Computed values

| Formula | Space group | Case | Method | Remark | Result | experiment |
|---|---|---|---|---|---|---|
| ordered Ta0.5Nb0.5CoSi | P-4m2 | - | r2SCAN | - | highest Gamma-point phonon wavenumber of the calculated cell 383.7 cm⁻¹; alloy formation enthalpy from the F-43m parent compounds NbCoSi and TaCoSi -0.207 meV atom⁻¹ | - |
| Pb2Sn2SeTe3 | R3m | -1% biaxial strain in the (0001) plane | PBEsol | - | minimum optical phonon frequency ω_min at the Γ point (imaginary modes negative) 41.45 cm⁻¹ | - |
| Ti4Pt4Ge3Si | Amm2 | - | r2SCAN | - | ΔE_f -1.0 eV/atom | - |
| CsBiS2 | R3m | - | PBEsol | - | CBM effective mass 0.22 m_0 | - |
| ordered In0.5Al0.5P0.75Sb0.25 | R3m | - | HSE06 | - | computed energy band gap 1.2 eV | - |
| MnCo2Pd | P4mm | at 3 GPa | PBEsol | without LO-TO splitting | ω_max(Γ) 275 cm⁻¹ | - |
| ordered Ba0.5Ca0.5ZrO3 | Imm2 | - | PBEsol | - | cell volume per atom 14 Å3/atom | - |
| KNaS | P4/nmm | - | r2SCAN | - | cell volume per atom 28 Å3/atom | - |
| ordered Sn0.3Si0.7 | I-4m2 | [110] axis strained uniaxially by -1.5% | PBEsol | - | cell volume per atom 24 Å3/atom | - |
| CaSbO2Cl | P2_1/m | biaxially strained by +2% in the (001) plane | GW (G0W0 from HSE06) | - | computed direct gap E_g,dir 5.860 eV | - |
| ordered Sn0.0625Ge0.75Si0.1875 | P3m1 | - | PET-MAD-S 1.6 (machine-learned potential) | - | C44 32.50 GPa; VRH Poisson's ratio 0.253; empirically estimated Vickers hardness 5.780 GPa; v_L (polycrystal) 4.896 km s⁻¹; transverse elastic wave velocity in the polycrystal 2.814 km s⁻¹; Debye temperature (elastic) 326.9 K | - |
| Zr2CB | Pmma | - | rSCAN | - | N(E) within ~0.2 eV of E_F 0.368 states/eV per atom | - |
| ScTiRuFe | F-43m | - | MACE-MPA-0 (machine-learned potential) | without LO-TO splitting | ω_max(Γ) 254 cm⁻¹ | - |
| Ba2Ca6Zn3Ag | I4mm | - | HSE06 | - | cell volume per atom 34 Å3/atom | - |
| TiFeNiAl | F-43m | - | PET-OMat-S (machine-learned potential) | - | ΔE_f -0.5 eV/atom | - |
| SnSi5 | C2/m | - | r2SCAN | - | cell volume per atom 22 Å3/atom | - |
| TiAl | P63/mmc | - | r2SCAN | - | ρ 3.747 g/cc; mean nearest-neighbour distance 2.842 angstrom; lattice parameter a 2.883 angstrom; c-axis length 9.213 angstrom; average distance from the Ti site to its 12 nearest neighbors 2.863 angstrom | TiAl (γ, P4/mmm): density = 3.7 g/cm³ |
| Pb3Sn2S2Se3 | R3m | biaxially strained by -1.5% in the (11-20) plane | PBEsol | - | minimum optical phonon frequency ω_min at the Γ point (imaginary modes negative) 35.20 cm⁻¹ | - |
| Li2CdSnSe4 | I-42m | - | HISS | - | computed direct gap E_g,dir 2.656 eV | Li2CdSnSe4 (Pna21): band gap = 2.2 eV (powder, diffuse reflectance) |
| LiTlS | P3m1 | +3.38% shear strain between [0001] and [1-100] | r2SCAN+D4 | - | energy relative to the unstrained structure 0.353 meV atom⁻¹; tangential stress 0.151 GPa | - |
| Mn2OSe | I-42d | - | PBEsol | not the ground state | largest local spin magnetic moment μ_spin 3.988 μB | - |
| ordered Y2Sc0.5In0.5N3 | Pm | - | r2SCAN | - | cell volume per atom 14 Å3/atom | - |
| ordered SnP0.5As0.5 | R3m | - | PET-MAD-S 1.6+D3(BJ) (machine-learned potential) | without LO-TO splitting | ω_max(Γ) 368 cm⁻¹ | - |
| In2C3 | C2/m | - | HSE06 | without LO-TO splitting | ω_max(Γ) 1751 cm⁻¹ | - |
| Ca4Sc6O13 | I-43m | - | r2SCAN | - | minimum optical phonon frequency ω_min at the Γ point (imaginary modes negative) 52.44 cm⁻¹ | - |
| TaNbAsN | Pc | - | r2SCAN | - | average distance from the N site to its 6 nearest neighbors 2.420 angstrom | - |
| ScAlBi2O6 | Cm | - | HSE06 | - | computed energy band gap 3.4 eV | - |
| Sr2PdTeO6 | C2/m | - | r2SCAN | without LO-TO splitting | ω_max(Γ) 725 cm⁻¹ | - |
| Nb4VMo | P-3m1 | - | r2SCAN+SOC | - | N(E) within ~0.2 eV of E_F 1.262 states/eV per atom | - |
| ScPt2Zn3 | P6/mmm | - | HSEsol | without LO-TO splitting | ω_max(Γ) 299 cm⁻¹ | - |
| KSnH | P21/m | - | r2SCAN | - | ΔE_f -0.3 eV/atom | - |
| AuRh3 | P-6m2 | constrained to the IrRh3 lattice | r2SCAN | - | basal-plane ρλ 4.824 10⁻¹⁶ Ω m²; bulk resistivity × MFP, c direction 5.139 10⁻¹⁶ Ω m² | - |